| formula | space group | case | functional | remark | result | measured |
|---|---|---|---|---|---|---|
| Y2Al3BN6 | R3 | - | PET-OMat-S (machine-learned potential) | - | min. optical phonon freq. at Γ (imag. as negative) 117.4 cm-1 | - |
| Cs2ScI5 | P4/mmm, #123 | -0.75% [001] uniaxial strain | DFT (r2SCAN) | - | E_strain 0.304 meV per atom; longitudinal stress in uniaxial tension (+) or compression (−) -0.237 GPa | - |
| Hg3Mg5S7Se | P3m1 | +2% biaxial strain in the (0001) plane | DFT-PBEsol | - | calculated lowest direct band-gap energy E_dir 0.587 eV | - |
| AgCu2SbSe4 | I-42m | - | SevenNet-l3i5 (machine-learned potential) | - | B_0 53 GPa | - |
| alpha-Sn | Fd-3m | +1.5% shear strain between [001] and [110] | OFR2 | - | mean density of states in a window of roughly ±0.2 eV centred on E_F 0.038 states/eV per atom; E_strain 1.305 meV per atom; shear stress 0.416 GPa | - |
| Sn5Ge3O8 | I4mm | on the lattice of Pb5Ge3O8 | DFT (LDA) | - | hole effective mass m_h* harmonically averaged over directions 1.205 m0 | - |
| TiCu2Zn | P4/mmm | on the lattice of MnCu2Zn | DFT-PBEsol | - | mean nearest-neighbour distance 2.514 Å; mean distance d_avg of the 12 nearest atoms from the Ti site 2.631 Å | - |
| Cd5ZnS5Se | Cm | - | DFT-PBEsol | - | V/N 24 Å3/atom | - |
| Y4SnTe4 | C2/m, #12 | - | PET-OMAD-S (machine-learned potential) | - | V/N 31 Å3/atom | - |
| SrAs2O6 | P-31m, #162 | 7.5 GPa | HSE06@PBE | - | calculated lowest direct band-gap energy E_dir 6.240 eV | - |
| Sc2CuAl3 | P3m1, #156 | - | PET-OMAD-S (machine-learned potential) | without LO-TO splitting | highest Γ-point phonon frequency 397 cm-1 | - |
| BaBi2O4 | Fd-3m | on the lattice of BaLu2O4 | hybrid DFT (HSE06) | - | calculated E_gap 2.2 eV | - |
| Co3Ag4Cu | P2/m, #10 | - | PET-OMat-S (machine-learned potential) | - | min. optical phonon freq. at Γ (imag. as negative) -28.16 cm-1 | - |
| ST12 C | - | - | DFT-PBEsol | - | stiffness matrix element C33 908.5 GPa; stiffness matrix element C44 486.5 GPa; ν (Hill average) 0.072; empirically estimated Vickers hardness 75.64 GPa; longitudinal acoustic velocity (polycrystalline average) 17.38 km s⁻¹; polycrystalline transverse sound velocity 11.80 km s⁻¹ | C (diamond, Fd-3m): Poisson's ratio = 0.07 (indenter), Knoop hardness = 7000 kgf/mm² (298 K), longitudinal speed of sound = 17.5 km/s, transverse speed of sound = 12.3 km/s (derived from measured elastic constants) |
| CoFe | C2/m | +3% biaxial strain in the (001) plane | DFT-PBEsol | doubtful | mean nearest-neighbour distance 2.377 Å; shortest center-to-vertex distance in the Co coordination polyhedron 2.372 Å | - |
| C16H22Br6F2Sb2Sn | P-1, #2 | - | r2SCAN+D3(BJ) | - | formation energy from the elements -0.3 eV per atom | - |
| N | R-3c, #167 | 1 GPa | HSE06+D3 | doubtful: two programs disagree under rev-vdW-DF2 | length of lattice vector c 12.34 Å | - |
| Sr2Zn4GeSi3 | P-4m2, #115 | - | DFT-PBEsol | - | formation energy from the elements -0.3 eV per atom | - |
| RuFe3Ga4 | P4/mmm, #123 | - | vdW-DF2 | - | formation energy from the elements 0.1 eV per atom | - |
| Ge3Si | P21/m, #11 | (001) plane strained biaxially by -1% | DFT-PBEsol | - | E_strain 2.393 meV per atom; mean in-plane stress σ_∥ (positive = tensile) -1.782 GPa | - |
| AuAgIn2 | P3m1 | - | TPSS | - | calculated E_gap 0.0 eV | - |
| TiNi6P | P4/mmm, #123 | - | MACE-MPA-0 (machine-learned potential) | - | stiffness matrix element C44 93.26 GPa; ν (Hill average) 0.317; longitudinal acoustic velocity (polycrystalline average) 5.995 km s⁻¹; polycrystalline transverse sound velocity 3.100 km s⁻¹; Debye temperature from elastic constants 461.7 K | - |
| Cd2MgS3 | I4/mmm, #139 | - | hybrid DFT (HSE06) | - | calculated lowest direct band-gap energy E_dir 2.609 eV | - |
| AgFe2SbTe4 | I-42m | - | hybrid DFT (HSE06) | not the ground state; doubtful | calculated E_gap 0.6 eV | - |
| B19 TiPd | Pmma, #51 | -3.6% [100] uniaxial strain | DFT-PBEsol | - | V/N 15 Å3/atom | unstrained TiPd (Pm-3m): volume = 16.08 Å³/atom (diffraction) |
| Al2B3N3Sb2 | R3m, #160 | - | r2SCAN+rVV10 | - | formation energy from the elements 0.0 eV per atom | - |
| Li2NbVS4 | P-6m2, #187 | - | DFT-PBEsol | - | stiffness matrix element C13 39.50 GPa; stiffness matrix element C33 139.3 GPa; stiffness matrix element C44 54.98 GPa; ν (Hill average) 0.208; longitudinal acoustic velocity (polycrystalline average) 6.532 km s⁻¹; polycrystalline transverse sound velocity 3.967 km s⁻¹ | - |
| FeRhPt4 | Amm2 | on the lattice of FeRhNi4 | DFT (r2SCAN) | - | mean nearest-neighbour distance 2.499 Å; mean distance d_avg of the 12 nearest atoms from the Pt site 2.529 Å | - |
| In4PbGe3Te4 | Pm | +0.75% biaxial strain in the (001) plane | BEEF-vdW | - | V/N 36 Å3/atom | - |
| MgIrAgIn | P-42m, #111 | - | DFT-PBEsol | - | mean density of states in a window of roughly ±0.4 eV centred on E_F 0.349 states/eV per atom; E − E(F-43m ordering) -5.068 meV per atom | - |
| KTaO3 | Pm-3m, #221 | (110) plane strained biaxially by -1% | HSEsol | - | calculated E_gap 3.4 eV | unstrained KTaO3 (Pm-3m): band gap = 3.4 eV |
| Cd4Hg3S6Se | R3m, #160 | - | DFT (r2SCAN) | - | conduction-band effective mass 0.06 m0 | - |